DFT results

r²SCAN predicts that MgZnIn [P-62m] has an average volume per atom of 19.9 Å³ per atom. PET-OMat-S (machine-learned potential) gives MoW2TaSi8 [Pmmm, orthorhombic] an average volume per atom of 13.9 Å³ per atom. r²SCAN gives BiLi2NaI6 [R3, rhombohedral] (-1.5% equibiaxial strain in (0001)) an average volume per atom of 35.5 Å³ per atom. r²SCAN gives GaNbF6 [R-3, rhombohedral] an average volume per atom of 22.6 Å³ per atom. LDA gives Sc2Te [I4/mmm, tetragonal] (-3% equibiaxial strain in (001)) an average volume per atom of 20.4 Å³ per atom. r²SCAN gives AgScTe2 [P-3m1, trigonal] an average volume per atom of 26.5 Å³ per atom. vdW-DF-cx predicts that 3R β-CuCNS has an average volume per atom of 17.1 Å³ per atom. Experiment gives CuCNS (Pbca) a volume of 16.53 Å³/atom (diffraction). r²SCAN gives ScGe [Cmcm] (+1.6% biaxial strain in the (001) plane) an average volume per atom of 19.5 Å³ per atom. HSE06 predicts that V4GePN2 [P-6m2, hexagonal] has an average volume per atom of 11.0 Å³ per atom. HSE06 predicts that Al4NbTi3 [Pm, monoclinic] has an average volume per atom of 16.1 Å³ per atom. r²SCAN gives BiInO4 [P2/c, monoclinic] (-1.5% equibiaxial strain in (001)) an average volume per atom of 12.8 Å³ per atom. HSE06 predicts that Zn2CdSTe2 [I-4m2, tetragonal] has an average volume per atom of 27.6 Å³ per atom. PET-OMAD-S (machine-learned potential) predicts that zinc-blende beryllium telluride has an average volume per atom of 22.1 Å³ per atom. MACE-MPA-0 (machine-learned potential) predicts that In2BiRbI6 [R3, rhombohedral] has an average volume per atom of 51.2 Å³ per atom. optB88-vdW predicts that InPd2La [R-3m, rhombohedral] has an average volume per atom of 22.7 Å³ per atom. When InPd2La (P63/mmc) is measured, the volume is 21.84 Å³/atom (293 K, diffraction). r2SCAN+SOC predicts that TiTaSi [P4/nmm] has an average volume per atom of 16.5 Å³ per atom. HSE06 predicts that TaW2Mo3 [P4/mmm] has an average volume per atom of 15.9 Å³ per atom. GAM gives SrLiSb [P4/nmm, tetragonal] an average volume per atom of 29.4 Å³ per atom. Experimentally, SrLiSb (Pnma) has a volume of 27.29 Å³/atom (diffraction). PBEsol gives Pb2In7 [P-31m, trigonal] an average volume per atom of 26.7 Å³ per atom. r²SCAN predicts that CrGeN2 [P6_3/mmc, hexagonal] has an average volume per atom of 10.1 Å³ per atom. rVV10 gives Sn2S3Te [Pmn21] an average volume per atom of 26.6 Å³ per atom. LDA predicts that PtLiH [P4/mmm, tetragonal] has an average volume per atom of 9.8 Å³ per atom. rVV10 gives As5P3 [P3m1, trigonal] (+2% uniaxial strain parallel to [11-20]) an average volume per atom of 24.4 Å³ per atom. r²SCAN gives ZnRu3Si2 [P4/mmm, tetragonal] an average volume per atom of 12.7 Å³ per atom. HSE06 gives In2Cu2Co [P3m1, trigonal] (under an applied pressure of 4 GPa) (remark: doubtful) an average volume per atom of 16.4 Å³ per atom. PET-OMAD-S (machine-learned potential) predicts that W2NaCs3O8 [P-3m1, trigonal] has an average volume per atom of 20.3 Å³ per atom. HSE06 predicts that Al2Cu2ScCa [P-3m1, trigonal] has an average volume per atom of 19.6 Å³ per atom. r²SCAN predicts that PdK4P2S8 [P-1, triclinic] has an average volume per atom of 26.4 Å³ per atom. SevenNet-l3i5 (machine-learned potential) predicts that WTa5 [P4/mmm, tetragonal] has an average volume per atom of 17.9 Å³ per atom. TPSS predicts that TiTlAuAg2O4 [P-42m, tetragonal] has an average volume per atom of 20.1 Å³ per atom. MACE-MPA-0 (machine-learned potential) predicts that ZnMgSb2O7 [C2, monoclinic] has an average volume per atom of 14.5 Å³ per atom. r2SCAN+SOC gives Mo3As [Pm-3n, cubic] an average volume per atom of 15.0 Å³ per atom.